Simulation summary

AgCuMgSiTe4 (I-4) / r²SCAN+rVV10 / bulk modulus K 51 GPa
SrHfAs₂ (R-3m, No. 166) / r²SCAN+rVV10 / bulk modulus K 77 GPa
Bi15Sc16MoS48 (R3) / r²SCAN / bulk modulus K 67 GPa
ScTaC (Pmmn, No. 59) / r²SCAN+rVV10 / bulk modulus K 140 GPa
Lu7Nb8WC16 (P-1) / r²SCAN / bulk modulus K 229 GPa
K₂GeAs₂ (Ibam, No. 72) / r²SCAN+rVV10 / bulk modulus K 24 GPa
Mg₃₁NbC₄₈ (Cm, No. 8) / r²SCAN / bulk modulus K 118 GPa
ordered AgAlTe₀.₅Se₁.₅ (C2, No. 5) / r²SCAN+rVV10 / bulk modulus K 58 GPa
Zr₃Rh₇Si₄ (C2/m, No. 12) / r²SCAN / bulk modulus K 212 GPa
Na₂ZrTe₃ (C2/m, No. 12) / r²SCAN / bulk modulus K 29 GPa
La2P4O13 (C2221) / r²SCAN / bulk modulus K 65 GPa
CeNi₂Al₅ (Immm, No. 71) / r²SCAN / bulk modulus K 100 GPa
La₂Zn₅Al (Amm2, No. 38) / r²SCAN+rVV10 / bulk modulus K 71 GPa
Mg₂Cu (Fddd, No. 70) / r²SCAN / bulk modulus K 62 GPa
hexagonal FeInO₃ (P6₃/mmc, No. 194) / r²SCAN / bulk modulus K 187 GPa
ordered Mg₀.₁₂₅Cd₀.₈₇₅O (P3m1, No. 156) / r²SCAN / bulk modulus K 106 GPa
ThCr2Si2-type SrCo₂Si₂ / GGA-PBEsol / bulk modulus K 90 GPa
Zr₃N₂ (Immm, No. 71) / r²SCAN / bulk modulus K 193 GPa
B32 LiZn / GGA-PBEsol / bulk modulus K 48 GPa
Cu4TiSe4 (I-42m) / r²SCAN+rVV10 / bulk modulus K 74 GPa
γ′-gallium selenide (R-3m, No. 166) / r²SCAN+rVV10 / bulk modulus K 32 GPa [experimental value: GaSe (P-6m2): bulk modulus 34 GPa (give or take 2, by compression)]
Ta5Mo4Fe (P4/mmm) / r²SCAN / bulk modulus K 232 GPa
HgNi₂O₄ (I4₁/amd, No. 141) / r²SCAN+U+rVV10 / bulk modulus K 152 GPa
ScZr4Te8 (R-3m) / r²SCAN / bulk modulus K 44 GPa